{"formula": "anatase hafnia", "xc": "r²SCAN", "cell volume per atom [Å^3/atom]": 13.8, "experimental value": "HfO2 (P21/c): volume = 11.53 Å³/atom (diffraction)"}